rhombohedral SnPbSTe [R3m], under 4.5 GPa by rev-vdW-DF2 → a-axis lattice constant 4.248 Å, lattice parameter c 20.63 Å, volumetric mass density 7.504 g/cm³, mean nearest-neighbor separation 2.928 Å, maximum distance from Pb to its first-shell neighbors 3.139 Å, (V − V0)/V0 -7.643 %
tetragonal BaCrSb2 [I4/mmm] by DFT-PBE (remark: doubtful: it includes the strain energy of another functional's geometry) → E_f -0.41 eV/atom
L12 Pt3Sn [Pm-3m] by DFT-PBE → density of states within about 0.2 eV of the Fermi energy 0.297 states/eV per atom, ⟨vF⟩ 3.103 10⁵ m/s
BaCoF4 [Cmc21], -0.5% biaxial strain in the (001) plane by DFT-r2SCAN → average volume per atom 14.8 Å^3/atom; vs measured: unstrained BaCoF4 (Cmc21): volume 15.02 Å³/atom (diffraction)
Na3Li2NiO4 [Pmn21] by PBE+U → a-axis lattice constant 7.737 Å, lattice parameter b 6.067 Å, lattice parameter c 5.229 Å
RuSi2 [I4/mmm] by DFT-PBEsol → density of states within about 0.2 eV of the Fermi energy 0.616 states/eV per atom, ⟨vF⟩ 4.897 10⁵ m/s
2H-SiC, uniaxial strain ε = -0.75% along [11-20] by WC → calculated VBM–CBM gap 2.08 eV; vs measured: unstrained SiC (2H, P63mc): band gap 3.2 eV
Hg [R-3m] by DFT-PBE → elastic tensor component C44 5.89 GPa
tetragonal Mg4CBr4 [I4/mmm], under 6 GPa by DFT-PBE → calculated Eg (direct) 1.234 eV
C [Fd-3m], -0.5% uniaxial strain along [110] by PBE0@PBE → calculated Eg (direct) 7.529 eV; vs measured: unstrained C (diamond, Fd-3m): smallest direct gap 7.3 eV (298 K)
Gd2O3 [Ia-3] by HSEsol → largest local magnetic moment (spin contribution) 6.869 μB
orthorhombic TaSb2BiO10 [Amm2] by DFT-PBEsol → directionally averaged hole effective mass (harmonic mean) 3.023 mₑ
monoclinic Ga4B2N3Sb3 [Cm] by DFT-PBEsol → average volume per atom 16.4 Å^3/atom
rhombohedral LiMoSO [R3m], under 10 GPa by DFT-PBEsol → (V − V0)/V0 -7.904 %
VCo6PO12 [P1] by DFT-r2SCAN → largest local magnetic moment (spin contribution) 2.330 μB
YNb [R-3m] by DFT-PBE → density of states within about 0.2 eV of the Fermi energy 1.317 states/eV per atom, ⟨vF⟩ 4.359 10⁵ m/s, E − E(Cm) 190.8 meV per atom
zinc-blende AlAs, biaxially strained by -3% in the (001) plane by DFT-PBE → E_strain 15.13 meV per atom, average in-plane stress (σxx + σyy)/2 (tensile > 0) -3.524 GPa
monoclinic ordered Mg0.5Zn0.5O [Cm], biaxially strained by +0.5% in the (010) plane by rigid-ion Morse (force field) → E_strain 0.257 meV per atom, average in-plane stress (σxx + σyy)/2 (tensile > 0) 0.697 GPa
half-Heusler NbRuSb [F-43m] by GW (G0W0 from PBE) → calculated VBM–CBM gap 0.53 eV
hexagonal ZnSe [P6_3mc], at the lattice parameters of ZnS by PBE0@PBE → calculated VBM–CBM gap 3.92 eV; vs measured: unstrained ZnSe (wurtzite, P63mc): band gap 2.8 eV (0 K, direct)
VWSe4, 2D form, both in-plane lattice constants changed by +1% by vdW-DF-cx → calculated VBM–CBM gap 0.00 eV
trigonal ordered Ga0.5Al0.5N [P3m1], biaxially strained by -2.4% in the (10-10) plane by HSE06@PBE → calculated VBM–CBM gap 4.07 eV
GeP, 2D form, both in-plane lattice constants changed by +0.5% by DFT-PBEsol → EA 4.08 eV
Zr2SnGeO8 [Cmm2] by DFT-PBEsol → directionally averaged hole effective mass (harmonic mean) 1.854 mₑ, GH 97.89 GPa, VRH-averaged elastic modulus E 253.7 GPa, ν (Hill average) 0.296, longitudinal wave velocity of the polycrystalline aggregate 7.564 km s⁻¹